{"formula": "HfScAl", "sg": "P63/mmc, No. 194", "xc": "HSE", "mean atomic volume [Å3/atom]": 20}
{"formula": "Sr2CuInO3S", "sg": "P4/nmm, No. 129", "xc": "SG4", "mean atomic volume [Å3/atom]": 16}
{"formula": "In2SnGeTe4", "sg": "P-1", "case": "P-1 order", "xc": "GGA-PBEsol", "mean atomic volume [Å3/atom]": 29}
{"formula": "B3AlSb3As", "sg": "Pmm2, No. 25", "xc": "PET-OMat-S (machine-learned potential)", "mean atomic volume [Å3/atom]": 20}
{"formula": "TiNi2Al5", "sg": "P2/m, No. 10", "xc": "r2SCAN+rVV10", "mean atomic volume [Å3/atom]": 14}
{"formula": "L12 FePd3", "sg": "Pm-3m", "case": "spins ferromagnetic", "xc": "vdW-DF-cx", "mean atomic volume [Å3/atom]": 14}
{"formula": "BaMgZn2", "sg": "R3m, No. 160", "case": "-1% [0001] uniaxial strain", "xc": "PET-OMat-S (machine-learned potential)", "mean atomic volume [Å3/atom]": 28}
{"formula": "Zr2NbPtS8", "sg": "Imm2, No. 44", "xc": "r2SCAN+D3(BJ)", "mean atomic volume [Å3/atom]": 21}
{"formula": "Pd6SbTe2", "sg": "I4mm, No. 107", "case": "under 2.5 GPa pressure", "xc": "r²SCAN", "mean atomic volume [Å3/atom]": 19}
{"formula": "L12-ordered Fe3Pt", "case": "parallel spin configuration", "xc": "GGA-PBEsol", "mean atomic volume [Å3/atom]": 12, "experiment": "Fe3Pt (Pm-3m): volume 14.49 Å³/atom (diffraction)"}
{"formula": "YMnFeSi2", "sg": "F222, No. 22", "case": "under 6 GPa pressure", "xc": "GGA-PBEsol", "mean atomic volume [Å3/atom]": 14}
{"formula": "Ca2CrSbO6", "sg": "C2/m, No. 12", "xc": "GGA-PBEsol", "mean atomic volume [Å3/atom]": 11}
{"formula": "Mg2Pt2ZnIn", "sg": "P-4m2, No. 115", "xc": "r²SCAN", "mean atomic volume [Å3/atom]": 20}
{"formula": "C13H16Ru", "sg": "P212121, No. 19", "case": "under 4 GPa pressure", "xc": "PET-MAD-S 1.6+D3(BJ) (machine-learned potential)", "mean atomic volume [Å3/atom]": 7, "experiment": "C13H16Ru (P212121) at ambient pressure: volume 8.90 Å³/atom (150 K, diffraction)"}
{"formula": "Nb8Ti", "sg": "I4/mmm, No. 139", "xc": "PET-OMat-S (machine-learned potential)", "mean atomic volume [Å3/atom]": 18}
{"formula": "C4H10N4S2", "sg": "P-1, No. 2", "case": "under 4 GPa pressure", "xc": "rVV10", "mean atomic volume [Å3/atom]": 8}